First-principles data

HfZrTiN3 in P3m1, No. 156, neutral titanium vacancy (V_Ti), 24-atom cell by optB88-vdW => density of states within about 0.4 eV of the Fermi level 0.305 states/eV per atom
tetradymite-type Bi2Se2Te, two-dimensional structure, 1 layer by HSE06@PBE => calculated band gap 1.7 eV; vs observed: bulk Bi2Se2Te (alloy, R-3m): band gap = 0.25 eV (ARPES at 10-80 K)